SrFe2P2 (I4/mmm) was studied in PET-OMAD-S (machine-learned potential), where its elastic constant C44 equals 56.07 GPa, its highest zone-centre vibration of the computed cell equals 420.6 cm⁻¹, its Poisson's ratio (Hill average) equals 0.236, its longitudinal speed of sound in a polycrystal equals 5.505 km/s, its transverse speed of sound in a polycrystal equals 3.236 km/s and its elastic Debye temperature equals 425.7 K.
Pb2BaF6 (Immm, No. 71) (external pressure of 2.5 GPa) was studied in DFT (PBEsol), where its static dielectric constant equals 19.1.
Ga2BaH6 (R3m, No. 160) was studied in LDA+SOC, where its calculated smallest direct gap equals 2.535 eV.
Within HSE06 hybrid DFT, AgW2Ta2 (I4/mmm, No. 139) (cell parameters taken from Ta2W2Ru) is found to have a density of states within about 0.2 eV of the Fermi level of 0.539 states/eV per atom.
Within TM, Mg2AgGaTe4 (I-42m) (+4.5% uniaxial strain along [001], other dimensions held) is found to have an energy relative to the unstrained cell of 10.76 meV/atom and a uniaxial stress, positive in tension of 2.139 GPa.
Rb2TeO3 (P321) (on the lattice of Cs2TeO3) was studied in HSE06 hybrid DFT, where its calculated smallest direct gap equals 4.879 eV.
Within HSE06 hybrid DFT, In2VZr3C2 (P3m1, No. 156) is found to have a density of states within about 0.2 eV of the Fermi level of 0.252 states/eV per atom.
Within r2SCAN meta-GGA, Bi3YO4Se2 (Amm2, No. 38) ((001) plane strained biaxially by +0.5%) (remark: without LO-TO splitting) is found to have a highest zone-center phonon frequency of 517 cm⁻¹.
Within rev-vdW-DF2, La4Pt2CuAg5 (Fmm2) (remark: doubtful: it includes the strain energy of another functional's geometry) is found to have a formation energy of -0.50 eV per atom.
CuAl2-type NiTa2 was studied in AM05, where its calculated band gap equals 0.00 eV. When it is measured, the band gap is 0 eV (C16, a metal, no gap).
Within DFT (PBEsol), Au3Cs3P2 (R-3m, No. 166) (uniaxially strained by +1.5% along [11-20]) is found to have a calculated smallest direct gap of 1.202 eV.
Within HSE06 hybrid DFT, MgGa2GeN4 (I-42m) (-1.5% uniaxial strain along [001]) is found to have a mean transverse strain of 0.563 %.
AlScYN3 (P3m1, No. 156) (uniaxially strained by +1.6% along [1-100]) was studied in DFT (PBEsol), where its lowest optical phonon at the zone centre (negative if imaginary) equals 142.0 cm⁻¹, its mean lattice thermal conductivity at 300 K equals 7.026 W/(m K), its lattice thermal conductivity across the c axis at 300 K equals 7.223 W/(m K), its lattice thermal conductivity along the c axis at 300 K equals 6.633 W/(m K) and its mean lattice thermal conductivity at 300 K with a single isotope of each element equals 7.027 W/(m K).
InScS2 (R3m, No. 160) was studied in DFT (PBEsol), where its bulk modulus equals 53 GPa.
Lu2RhNi (P4/mmm) was studied in r2SCAN meta-GGA, where its lowest optical phonon at the zone centre (negative if imaginary) equals 71.46 cm⁻¹.
AgCu5Si (P4/mmm, No. 123) was studied in r2SCAN meta-GGA, where its density of states within about 0.2 eV of the Fermi level equals 0.303 states/eV per atom.
Within HSE03, HfGe3Zr4N2 (Fmmm, No. 69) is found to have a volume of 17.5 Å³ per atom.
Within r2SCAN meta-GGA, Ba2Lu2O5 (P4/mmm) (at 12 GPa) (remark: without LO-TO splitting) is found to have a highest zone-center phonon frequency of 810 cm⁻¹.
Within DFT-LDA, Ir2TaMg (Fm-3m, No. 225) is found to have a density of states within about 0.2 eV of the Fermi level of 0.899 states/eV per atom and a mean Fermi velocity of 3.192 10⁵ m/s.
Within GFN1-xTB (tight binding), AlGa3SbAs3 (Pmm2, No. 25) is found to have an elastic Debye temperature of 243.1 K.
LaO2 (C2/m, No. 12) was studied in r2SCAN meta-GGA, where its shear modulus (Hill average) equals 54.04 GPa, its Young's modulus (Hill average) equals 142.4 GPa, its Poisson's ratio (Hill average) equals 0.318, its longitudinal speed of sound in a polycrystal equals 5.749 km/s and its transverse speed of sound in a polycrystal equals 2.972 km/s.
Cu2Sn3Al (Fmm2, No. 42) was studied in DFT (PBEsol), where its formation energy equals 0.01 eV per atom.
SrSnO3 (Cmcm) was studied in rigid-ion Morse (force field), where its volume equals 13.3 Å³ per atom. In experiments on SrSnO3 (Pnma), the volume is 13.13 Å³/atom (diffraction).
Cu2NaKSe2 (P-3m1, No. 164) was studied in r2SCAN meta-GGA, where its formation energy equals -0.78 eV per atom.